Simulation summary

La$_{2}$TiVN$_{5}$ (space group Cmc2$_{1}$) by r2SCAN → average electron effective mass 0.74 m₀
Sr$_{3}$Rh$_{4}$Cu$_{2}$ (space group C2/m) by r2SCAN → 46 component of the elastic stiffness tensor in Voigt notation 10.1 GPa
Ta$_{4}$Nb$_{5}$Pd (space group P4/mmm) by r2SCAN → real permittivity ε′ at 633 nm -11, imaginary dielectric function ε$_{2}$(633 nm) 22
Na$_{4}$AgVCl$_{8}$ (space group Cmmm) by r2SCAN+U+rVV10 → average electron effective mass 23.00 m₀
MoO$_{3}$ (space group Pna2$_{1}$) by HSE06 → computed minimum direct energy gap 3.13 eV, computed band gap including spin-orbit coupling 3.07 eV; vs experiment: MoO3 (orthorhombic alpha-MoO3, Pnma): smallest direct gap = 3.2 eV (nanostructure, diffuse reflectance spectroscopy), band gap = 3.2 eV
NpP$_{2}$BrO$_{8}$ (space group P$\bar{1}$) by r2SCAN → E$_{form}$ -2.28 eV per atom
Sr$_{6}$PdCu (space group R$\bar{3}$) by r2SCAN → volume magnetization μ$_{0M}$ 0.008 T, spin polarization ratio at the Fermi level 4 %
SrSmInBr$_{6}$ (space group P$\bar{3}$1c) by r2SCAN+rVV10 → ΔE(VB1–VB2) 0.39 eV